Calculated properties

Task: estimate the DFT-HSE06 result for M'-type YTaO4.
Answer: theoretical smallest valence-to-conduction band separation at the same k-point 6.12 eV
In experiments on YTaO4 (C2/c), the optical gap is 5.0 eV (single crystal, absorption edge from Tauc plots of polarized transmittance).